DFT results

Sn4Ge2S3Te3 (space group P2/m) | PET-MAD-S 1.6 (machine-learned potential) | volume per atom 27.5 Å³ per atom
La4Ni3O8 (La-438) (space group #139), under 4 GPa | PBEsol | volume per atom 12.9 Å³ per atom; vs experimental value: La4Ni3O8 (I4/mmm) at ambient pressure: volume = 13.72 Å³/atom (diffraction)
Hf1 In1 Rh1 Ru1 (space group #216) | MACE-MPA-0 (machine-learned potential) | volume per atom 16.8 Å³ per atom
LiGa6Al (space group P4/mmm), at 10 GPa | r2SCAN | volume per atom 14.7 Å³ per atom
N8 Si5 Zr1 (space group #82) | vdW-DF3-opt2 | volume per atom 10.6 Å³ per atom
TiC (space group P63/mmc), at 6 GPa | MEAM (force field) | volume per atom 10.8 Å³ per atom; vs experimental value: TiC (Fm-3m) at ambient pressure: volume = 10.13 Å³/atom (diffraction)
C4H12I4N2 (space group #2), under 4 GPa | r2SCAN+SOC | volume per atom 12.3 Å³ per atom; vs experimental value: C4H12I4N2 (P-1) at ambient pressure: volume = 14.31 Å³/atom (85 K, diffraction)
Re2 V1 (space group #227) | SCAN+rVV10 (remark: doubtful) | volume per atom 15.2 Å³ per atom